Rb₃TlCl₄ (I4/mmm), +3% biaxial strain parallel to (100)
functional: PBEsol
average volume per atom: 35.8 Å³ per atom

AuC₂N₃ (Cmcm)
functional: r²SCAN+D3(BJ)
average volume per atom: 13.7 Å³ per atom

Sr₂SSe (P4/mmm), -0.75% biaxial strain parallel to (110)
functional: PBEsol
average volume per atom: 27.8 Å³ per atom

KPbIrH₆ (F4̄3m)
functional: r2SCAN
average volume per atom: 12.7 Å³ per atom

copper gallium diselenide (I4̄2m)
functional: r²SCAN+D4
average volume per atom: 23.3 Å³ per atom
lab value: CuGaSe2 (I-42d): volume 21.76 Å³/atom (293 K, diffraction)

BaSrSbF (P4/nmm)
functional: PBEsol
average volume per atom: 30.7 Å³ per atom

MgCdZnSe₃ (Cm)
functional: r²SCAN+rVV10
average volume per atom: 25.6 Å³ per atom

CaCuBN (P4/nmm)
functional: PET-OMAD-S (machine-learned potential)
average volume per atom: 12.0 Å³ per atom

Pt₂CuGa (Fm3̄m)
functional: BEEF-vdW
average volume per atom: 14.6 Å³ per atom

HfRu₃N₄ (Pm3̄m)
functional: PET-OMat-S (machine-learned potential)
average volume per atom: 10.4 Å³ per atom

Hf₅BN₄ (I4/m), under 6 GPa pressure
functional: PET-OMAD-S (machine-learned potential)
average volume per atom: 11.5 Å³ per atom

NaInTe₂ (R3̄m)
functional: PET-OMat-S (machine-learned potential)
average volume per atom: 31.3 Å³ per atom
lab value: NaInTe2 (I4/mcm): volume 31.53 Å³/atom (diffraction)

NbRh₂Hg (I4/mmm), -1% biaxial strain parallel to (001)
functional: SevenNet-l3i5 (machine-learned potential)
average volume per atom: 16.5 Å³ per atom

ZrRuAl₂ (F4̄3m)
functional: PBEsol
average volume per atom: 15.7 Å³ per atom

Lu₂HfN₃ (P3̄m1)
functional: PBEsol
average volume per atom: 12.3 Å³ per atom

CoPtSi₂ (Pmc2₁)
functional: vdW-DF-cx
average volume per atom: 13.3 Å³ per atom

SrMnIrAs₂ (F222)
functional: PBEsol
average volume per atom: 19.2 Å³ per atom

NiCrF₆ (R3̄)
functional: r2SCAN
average volume per atom: 11.4 Å³ per atom

SnSi₅ (Imm2), ε_[001] = -3%, uniaxial
functional: r2SCAN
average volume per atom: 21.9 Å³ per atom

B₂AsSb (R3m)
functional: LDA
average volume per atom: 15.3 Å³ per atom

W₅Ru₃ (P4/mmm)
functional: r2SCAN
average volume per atom: 15.3 Å³ per atom

MnPd₅ (Cmmm)
functional: MACE-MPA-0 (machine-learned potential)
average volume per atom: 15.4 Å³ per atom

MgInGaTe₂S₂ (P1)
functional: r2SCAN
average volume per atom: 28.8 Å³ per atom

SrRu₂SiAs (I4mm)
functional: PET-OMat-S (machine-learned potential)
average volume per atom: 19.1 Å³ per atom

Hf3N (R-3c)
functional: BLYP
average volume per atom: 18.0 Å³ per atom

Cs₃TaTe₂Po₂ (Fmm2)
functional: HSE06
average volume per atom: 51.4 Å³ per atom

Co3Al (Pm-3m)
functional: MEAM (force field)
average volume per atom: 11.9 Å³ per atom

Ta₅Si (P2/m)
functional: PET-OMat-S (machine-learned potential)
remark: doubtful
average volume per atom: 17.4 Å³ per atom

CsNaCdO2 (C2/m)
functional: MACE-MPA-0 (machine-learned potential)
average volume per atom: 20.7 Å³ per atom

tantalum digermanide (P6₂22), under 5 GPa pressure
functional: HSE12s
average volume per atom: 15.5 Å³ per atom
lab value: TaGe2 (P6222) at ambient pressure: volume 15.79 Å³/atom (diffraction)

Rb₂NaCaF₆ (Fm3̄m), under 6 GPa pressure
functional: HSE06
average volume per atom: 15.7 Å³ per atom

8H-zinc sulfide
functional: r2SCAN
average volume per atom: 19.6 Å³ per atom
lab value: volume 19.71 Å³/atom (8-layer polytype, diffraction)